Simulation summary

With r2SCAN+rVV10, we obtain for TiSrBaO4 (#107) an atomic volume of 14 A^3/atom.
With at 0 K, r2SCAN, we obtain for GaPO4 (#20) a maximum rij^S of 1.01 pm/V, a maximum clamped n³r/ε (ε along the applied field) of 0.88 pm/V and a maximum clamped electro-optic figure of merit n³r of 3.9 pm/V.
With PBEsol, fully quasi-harmonic, we obtain for NbDyN2 (#194) a fully quasi-harmonic average linear thermal expansivity at room temperature using the PBEsol functional of 5.4 ppm/°C.
When W3RbO9 (P63/mcm) is measured, the volume is 13.80 Å³/atom (diffraction). With r2SCAN, we obtain for hexagonal tungsten bronze W3RbO9 (#191) an atomic volume of 14 A^3/atom.
With r2SCAN, we obtain for MgLiPS4 (#82) a static relative permittivity of 6.
Calculations on Al4PtPd (#123) with r2SCAN yield a formation energy per atom of -0.8 eV per atom.
Calculations on Zr7Cs14AsF39 (#143) with PBE0 yield a magnetization M of 0.0 μB per atom.
Calculations on RbAsS2 (#9) with the Bethe-Salpeter equation (on r2SCAN's bands) yield a S1 exciton binding energy (BSE) of 0.918 eV, an energy of the first bright exciton relative to the lowest singlet exciton of 0.000 meV, a total oscillator strength f_tot of the first bright exciton of 1.34 per nm³, a polarization-maximized oscillator strength of the lowest bright excitonic transition of 4.0 per nm³ and an E(S1) − E(T1) of 297.6 meV.
With r2SCAN with spin-orbit coupling, we obtain for InPb2Se2Br (#156) a uniaxial spin fraction at the CB edge (r2SCAN) of 50 %, a CBM spin splitting (r2SCAN) of 202 meV, a uniaxial share of the spin texture around the valence band maximum, calculated with r2SCAN of 50 %, a r²SCAN spin-splitting energy ΔE at the VBM of 78 meV and a r2SCAN Rashba coefficient αR at the CBM of 2.97 eV Å.
With derived from perturbation theory for the dielectric response (r2SCAN), we obtain for NbOI2 (C2) a largest principal Born effective charge of Nb of 8.38 e and a maximum principal refractive index n_max of 2.95.
Calculations on CoMgGe (#62) with r2SCAN yield a formation energy per atom of -0.2 eV per atom.
Calculations on CsRbF2 (Pmmn) with r2SCAN yield a formation energy per atom of -2.8 eV per atom.
Calculations on AlGaSr (#187) with r2SCAN yield a ρ of 3.81 g cm⁻³, an energy relative to the most stable decomposition products of -7 meV atom⁻¹, a cohesive energy Ec of 3.20 eV per atom and a density of states at the Fermi level of 0.43 per eV per atom.
With r2SCAN+D4, we obtain for beta-PtI2 a computed minimum direct band gap of 1.32 eV.
With r2SCAN, we obtain for MoBeGe (Cmcm) a magnetization M of 0.0 μB per atom.
Calculations on InPbLiSe3 (#63) with r2SCAN+rVV10 yield an atomic volume of 23 A^3/atom.